ordered In0.5Al1.5O3 in Cm
functional: SevenNet-l3i5 (machine-learned potential)
E_f: -2.5 eV/atom

SrZrO3 in Pnma, (001) plane strained biaxially by +0.75%
functional: rigid-ion Morse (force field)
average volume per atom: 14 Å3/atom
experimental value: unstrained SrZrO3 (Pnma): volume = 13.79 Å³/atom (diffraction)

L12 PtNi3 in Pm-3m
functional: r2SCAN meta-GGA
density of states within about 0.2 eV of the Fermi energy: 1.242 states/eV per atom
DOS spin polarization near EF: -75.34 %
largest on-site spin moment: 0.854 Bohr magnetons

K4SnS4 in P-43m, (001) plane strained biaxially by +0.75%
functional: PBEsol+D3(BJ)
me*: 0.44 m_0